Formula; Symmetry; Functional; Result; expt.
Na2ZnSe2; Ibam, #72; HSE; "calculated direct gap Eg^dir 2.82 eV; mass per unit volume 3.73 g/cm^3; formation energy with respect to competing phases 5 meV per atom"; band gap 2.9 eV (powder, diffuse reflectance)
La3FeO5; P63mc, #186; r2SCAN+U; heat of formation -3.19 eV per atom; -
SnCl2 (tin(II) chloride); Cm, #8; r2SCAN+rVV10; atomic volume 26.2 Å³/atom; SnCl2 (Pnma): volume 26.49 Å³/atom (diffraction)
Yb3BiN; Pm-3m; r²SCAN; "G-modulus 50.3 GPa; Young's modulus of elasticity 121 GPa"; -